First-principles data

- LaTiAs (P4/nmm): HSEsol (remark: without LO-TO splitting) maximum zone-center phonon frequency (no LO-TO splitting) 304 cm-1
- Zr2ZnIn (Pmmm): PET-OMAD-S (machine-learned potential) formation enthalpy -0.32 eV per atom
- tetragonal VMo (P4/mmm, no. 123), 3/3 superlattice: PET-OMAD-S (machine-learned potential) formation enthalpy -0.06 eV per atom
- trigonal ZnS (P3m1, no. 156), (10-10) biaxial strain, ε = -1%: PET-MAD-S 1.6 (machine-learned potential) (remark: without LO-TO splitting) maximum zone-center phonon frequency (no LO-TO splitting) 350 cm-1; vs observed: unstrained ZnS (F-43m): highest zone-centre phonon = 277 cm⁻¹ (Raman scattering at room temperature)
- monoclinic In2GaAlAs2P2 (Cm, no. 8): hybrid DFT (HSE06) calculated bandgap 1.50 eV
- 2H-WS2, -1% strain applied along the [1-100] axis: GFN1-xTB (tight binding) (remark: doubtful: it relaxed to a cell whose proportions differ from the given one's by over 8%) energy relative to the unstrained structure 1.071 meV/atom, uniaxial normal stress (compression negative) -2.016 GPa
- RuPtRhAl3 (Amm2): hybrid DFT (HSE06) density of electronic states g(E) within roughly 0.2 eV on either side of the Fermi level 0.252 states/eV per atom
- cubic Hf6AuSn (Pm-3, no. 200): r2SCAN+SOC (remark: doubtful: it includes the strain energy of another functional's geometry) formation enthalpy -0.30 eV per atom
- γ-TiCu, (100) biaxial strain, ε = +2.4%: PET-OMAD-S (machine-learned potential) (remark: without LO-TO splitting) maximum zone-center phonon frequency (no LO-TO splitting) 294 cm-1
- In2Sb2S3Se3 (R3m): PET-OMAD-S+D3(BJ) (machine-learned potential) cell volume per atom 22.8 Å^3/atom
- trigonal CaZrP2O8 (P-3m1, no. 164): hybrid DFT (HSE06) calculated lowest direct band-gap energy E_dir 5.367 eV
- chalcopyrite CuGaSe2 (I-42d), at 2 GPa: PET-OMAD-S (machine-learned potential) mean κ_lat (T = 300 K) 7.908 W/m-K, basal-plane (⊥ c) lattice thermal conductivity at T = 300 K 7.861 W/m-K, c-axis phonon thermal conductivity κph at T = 300 K 8.002 W/m-K, average κL at 300 K (isotopically pure) 7.994 W/m-K
- trigonal MgZn7SSe7 (P3m1, no. 156): DFT (r2SCAN) cell volume per atom 22.8 Å^3/atom
- orthorhombic Ti2Ir2RhPt3 (Fmmm, no. 69): hybrid DFT (HSE06) vL (polycrystal) 5.572 km/s, transverse acoustic velocity vT in polycrystalline form 3.203 km/s, θD^el 435.7 K
- triclinic CdZnSi2SbP3 (P1, no. 1), at a pressure of 8 GPa: DFT (LDA) calculated bandgap 0.74 eV
- monoclinic LaIn2BiTeS3 (Pm, no. 6): DFT-PBEsol vL (polycrystal) 2.884 km/s, transverse acoustic velocity vT in polycrystalline form 1.558 km/s, θD^el 169.6 K
- tetragonal ZrTiGe (I4/mmm, no. 139): DFT (r2SCAN) formation enthalpy -0.81 eV per atom
- hexagonal LaPtCu4 (P-6m2, no. 187): DFT (r2SCAN) ρ × λ parallel to the c axis 9.742 10⁻¹⁶ Ω m²
- orthorhombic Sr3Ga2SnSi (Imm2, no. 44): hybrid DFT (HSE06) density of electronic states g(E) within roughly 0.2 eV on either side of the Fermi level 0.249 states/eV per atom
- tetragonal V5Mo2 (I4/mmm, no. 139), at a pressure of 2.5 GPa: DFT (r2SCAN) length of lattice vector a 3.025 Å, unit-cell parameter c 20.95 Å, density 7.733 g cm⁻³, average nearest-neighbour interatomic distance 2.603 Å, shortest center-to-vertex distance in the Mo coordination polyhedron 2.616 Å, maximum distance from Mo to its first-shell neighbors 2.634 Å
- monoclinic In2Sb2SeSTe4 (Cm, no. 8): optB88-vdW (remark: doubtful: it includes the strain energy of another functional's geometry) mixing energy relative to InSbSeTe2 and InSbSTe2 in the C2/m structure 3.413 meV/atom
- monoclinic Ru5Ge (P2/m, no. 10), +2% strain applied along the [010] axis: SOGGA cell volume per atom 13.5 Å^3/atom
- orthorhombic CoPtSi2 (Pmc21, no. 26): hybrid DFT (HSE06) calculated bandgap 0.00 eV
- tetragonal Sn4PbTe5 (I4, no. 79): HISS electron effective mass m* 0.13 m0